Computed values

compound	space group	case	method	remark	result	measured
(100) Zn<sub>8</sub>In<sub>8</sub>SbP<sub>7</sub>S<sub>8</sub> surface	P1, No. 1	-	r²SCAN	-	surface energy 0.61 J/m^2	-
Fe8Ga7BTe8O48	P3	(10-11) surface	r²SCAN	-	surface energy 1.01 J/m^2	-
kesterite Cu<sub>2</sub>ZnSiTe<sub>4</sub>	-	no spin	HSE	-	ΔE<sub>f</sub> -0.32 eV atom⁻¹	-
Sb<sub>2</sub>Se<sub>2</sub>S	R-3m, No. 166	Bi<sub>Se</sub> center	a hydrogen-like model (on r²SCAN+rVV10's band mass)	a hydrogen-like estimate	acceptor CTL w.r.t. VBM 0.00 eV; depth of the defect's deepest level from the nearer band edge 0.00 eV	-
(210) LiNd<sub>2</sub>Si<sub>2</sub> surface	P4/mbm, No. 127	-	r²SCAN	-	surface energy 1.15 J/m^2	-
silicon monotelluride	C2/m, No. 12	-	HSE	-	theoretical energy gap 0.00 eV	SiTe (amorphous): optical gap = 1.24 eV (mobility edge to mobility edge transition, pump-probe reflectivity)
Ba<sub>5</sub>Si<sub>8</sub>O<sub>21</sub>	C2/c, No. 15	-	r²SCAN	-	mean atomic volume 15.7 Å³/atom	volume = 15.52 Å³/atom (diffraction)
LaCoN3	P21/m	-	r²SCAN	-	ΔE<sub>f</sub> -0.41 eV atom⁻¹	-
Ca2Pt2Pb	Fdd2	-	r²SCAN	-	total magnetic moment per atom 0.00 μB per atom	-
Al<sub>2</sub>Si<sub>2</sub>O<sub>7</sub>	C2/c, No. 15	Fe<sub>i</sub> center	the study of a defect (r²SCAN, against HSE06's band edges)	-	ΔE<sub>f</sub> of the defect at midgap under optimal growth conditions for its formation 3.31 eV; formation energy of the interstitial with the Fermi level at midgap, referenced to the pure element 3.31 eV	-
Sc<sub>5</sub>O<sub>7</sub>	C2/m, No. 12	-	r²SCAN+rVV10	-	incompressibility 161 GPa	-
MgRu<sub>2</sub>Si	Cmcm, No. 63	-	r²SCAN	-	G 79 GPa; tensile modulus 204 GPa	-
NaCaBi<sub>2</sub>	P4/mmm, No. 123	-	r²SCAN	-	G 17 GPa; tensile modulus 44 GPa	-
Sc3CrO6	R-3	-	r²SCAN	-	mean atomic volume 11.3 Å³/atom	-
BaNd2Mn2O7	I4/mmm	-	r²SCAN	4f moments left out; the magnetic order is undecided	total magnetic moment per atom 0.67 μB per atom	-
double perovskite calcium magnesium tungstate	-	-	r²SCAN	-	G 87 GPa; tensile modulus 219 GPa	-